Calculated properties

1. CsRuO3 (P21/c): r²SCAN (remark: not the ground state; doubtful) magnetic moment per atom 0.20 μ_B/atom
2. GdNaS2 (R-3m): HSE06 magnetic moment per atom 1.75 μ_B/atom; vs expt.: saturation moment per atom 1.8 μB (powder, 0.5 K, SQUID magnetometry)
3. SmSnO (P4/nmm, tetragonal), using the LuSnO cell parameters: WC magnetic moment per atom 1.72 μ_B/atom
4. Co₅Pt₂PdNi₂ (P4/mmm, tetragonal): r²SCAN magnetic moment per atom 1.24 μ_B/atom
5. MnCoPd₂Ni₂ (P2/m, monoclinic): r²SCAN magnetic moment per atom 1.30 μ_B/atom
6. Ru₂CoPt₄Cu (P4/mmm, tetragonal), -1.5% biaxial strain parallel to (001): LDA magnetic moment per atom 0.38 μ_B/atom
7. fcc elemental iron (Fm3̄m, cubic), uniaxially strained by -0.5% along [110]: r2SCAN+SOC magnetic moment per atom 2.80 μ_B/atom; vs expt.: Fe (fcc, Fm-3m): saturation moment per atom 2.5 μB (film, metastable fcc, epitaxial, high-spin, lattice constant 3.65 A)
8. Fe₆B₃N₂ (R3̄m, rhombohedral), under 6 GPa pressure: OFR2 (remark: doubtful) magnetic moment per atom 0.40 μ_B/atom
9. Sn₂CrTe₂F₂ (P4̄m2, tetragonal): GGA-PBEsol (remark: not the ground state) magnetic moment per atom 0.00 μ_B/atom
10. HfZrRuCo (F4̄3m, cubic): HSE06 magnetic moment per atom 0.27 μ_B/atom
11. MnNb2O6 (P42/mnm): TASK magnetic moment per atom 0.56 μ_B/atom
12. V₆AlSn (Pm3̄, cubic): r²SCAN magnetic moment per atom 0.31 μ_B/atom
13. CeGa (Cmcm, orthorhombic): LDA magnetic moment per atom 0.33 μ_B/atom
14. Mn₃Co₂PtIr₂ (Fmm2, orthorhombic), using the Mn₃Co₂PtNi₂ cell parameters: r²SCAN (remark: doubtful: it relaxed to a cell whose proportions differ from the given one's by over 8%) magnetic moment per atom 0.00 μ_B/atom
15. Mn₄Pd₃Ni (I4/mmm, tetragonal), using the Mn₄Co₃Ni cell parameters: HSE12s magnetic moment per atom 2.39 μ_B/atom
16. Fe₅GaSn₂ (P4/mmm, tetragonal): GGA-PBEsol magnetic moment per atom 1.14 μ_B/atom
17. LiNi₂ (Imma, orthorhombic): AM05 magnetic moment per atom 0.26 μ_B/atom
18. Ti₄MnAu₃ (P4/mmm, tetragonal): LDA magnetic moment per atom 0.00 μ_B/atom
19. Ta₂MnS₂Se₄ (P3m1, trigonal), ferromagnetic order: vdW-DF magnetic moment per atom 0.30 μ_B/atom
20. AgNi (P4/mmm, tetragonal): WC magnetic moment per atom 0.14 μ_B/atom
21. Ca₂CoCuO₄ (Immm, orthorhombic), Immm atomic arrangement with 100% mixed pairs: GGA-PBEsol magnetic moment per atom 0.35 μ_B/atom
22. MgVO₃ (Cmcm, orthorhombic): PBEsol+SOC magnetic moment per atom 0.20 μ_B/atom
23. Mn₃Al (P6₃/mmc, hexagonal), using the Mn₃Ga cell parameters: GGA-PBEsol magnetic moment per atom 0.76 μ_B/atom
24. KNp₂Te₆ (Immm, orthorhombic), +3% biaxial strain parallel to (001): WC (remark: doubtful: the k-mesh, or the interpolation on it, may be too coarse) magnetic moment per atom 0.71 μ_B/atom